InSiTe3 in P-31m (under biaxial strain of -0.5% in the (0001) plane) was studied in vdW-DF2, where its cell volume per atom equals 35.6 Å3/atom.

Within PET-OMat-S (machine-learned potential), Ba4Se3 in R-3m is found to have a cell volume per atom of 42.4 Å3/atom.

Within LDA, Ni4TiMg in F-43m is found to have a cell volume per atom of 11.9 Å3/atom.

Al8GaInAs4P6 in Pm (under biaxial strain of +1.5% in the (001) plane) was studied in GFN1-xTB (tight binding), where its cell volume per atom equals 22.4 Å3/atom.

AlIn6Sb7 in R3m was studied in r2SCAN, where its cell volume per atom equals 34.4 Å3/atom.

Within PET-OMat-S (machine-learned potential), Zr2Ru3PtSi2Ge in Amm2 is found to have a cell volume per atom of 15.6 Å3/atom.

Within PBEsol, Ir4CoLu in Cmmm (10 GPa) is found to have a cell volume per atom of 15.3 Å3/atom.

Within r2SCAN, PdNiIn2Bi in P3m1 (+1.5% biaxial strain in the (10-10) plane) is found to have a cell volume per atom of 20.9 Å3/atom.

As measured, GaPt2 (Pmma) has a volume of 14.74 Å³/atom (diffraction). Within r²SCAN+SOC, GaPt2 in P6_3/mmc is found to have a cell volume per atom of 15.0 Å3/atom.

Within GFN1-xTB (tight binding), Ir7Zr in Fm-3m is found to have a cell volume per atom of 16.4 Å3/atom.

In the lab, unstrained NaMnO2 (C2/m) shows a volume of 10.70 Å³/atom (diffraction). Within PET-OMat-S (machine-learned potential), NaMnO2 (sodium manganese dioxide) in P2/c (uniaxially strained by +1.5% along [001]) is found to have a cell volume per atom of 11.5 Å3/atom.

Within AM05, MgHg3S4 in R3m is found to have a cell volume per atom of 25.0 Å3/atom.